DFT results

With r2SCAN, we obtain for scheelite-type potassium tetraoxoruthenate(VII) a largest atomic magnetic moment of 0.37 Bohr magnetons and a μ_0M_s of 0.00 T. When it is measured, the ordered moment is 0.57 μB (for Ru, 3.5 K, neutron powder diffraction).

Calculations on Mn₂LaAsF₄ (I4̄m2) with r2SCAN+U yield a calculated density of 4.50 g/cm3 and an E_hull (compound itself excluded from the hull) of 157 meV/atom.

With r2SCAN, we obtain for Dy₄Ra₃O₉ (P3) (remark: 4f moments left out) a magnetization M of 0.00 Bohr magnetons per atom.

With HSE06 (with PBE's spin-orbit coupling added), we obtain for PdTl₂Cl₄ (P4/mmm) (gap: HSE06, wavelength: 1550, thickness: 500) a calculated difference between the minimum direct and fundamental band gaps including spin–orbit coupling of 0.79 eV.

With r2SCAN+U, we obtain for Cr₅F₁₃ (P1̄) a calculated direct gap Eg^dir of 0.92 eV.

Calculations on Zr₂ThO₆ (C2/c) with HSE06 yield a calculated direct gap Eg^dir of 5.41 eV.

With r2SCAN+U, we obtain for NaMnCrBr6 (R3) a largest atomic magnetic moment of 4.54 Bohr magnetons, a μ_0M_s of 0.38 T and a lowest energy among non-FM spin configurations, referenced to FM of 15 meV per magnetic atom.

With r2SCAN, we obtain for SnAl₂Mg₃Yb₃ (P6̄2m) an average volume per atom of 24.8 Å³ per atom.

Calculations on sodium lithium carbonate (NaLiCO₃) (P1) with DD-r2SCANH yield a calculated energy gap of 9.57 eV.

With PBE, we obtain for MnThSi₃ (I4mm) a calculated density of 7.22 g/cm3, an E_hull (compound itself excluded from the hull) of 19 meV/atom, a cohesive energy per atom of 5.32 eV/atom and a Fermi-level density of states of 0.64 per eV per atom.

Calculations on OsSe2 (Pa-3) with r2SCAN yield an average volume per atom of 17.8 Å³ per atom. In the lab, it shows a volume of 17.52 Å³/atom (diffraction).

Calculations on La₈I₄Br₃ (P6̄m2) with r2SCAN yield an average volume per atom of 33.1 Å³ per atom.

With r2SCAN+rVV10, we obtain for LaBa₂RbTe₄ (P2₁/m) a calculated density of 5.01 g/cm3, an E_hull (compound itself excluded from the hull) of 58 meV/atom and a cohesive energy per atom of 4.31 eV/atom.

With r2SCAN+U, we obtain for Fe₄Sr₄O₁₁ (Cmmm) a calculated density of 5.31 g/cm3 and a Fermi-level density of states of 0.099 per eV per atom.

Calculations on Pd₃Na₂H₈ (Cmmm) with r2SCAN yield a formation energy per atom of -0.22 eV/atom.

Calculations on chlorothiodithiazyl chloride (N₂S₃Cl₂) (P1) with r2SCAN+D4 yield an average volume per atom of 23.5 Å³ per atom.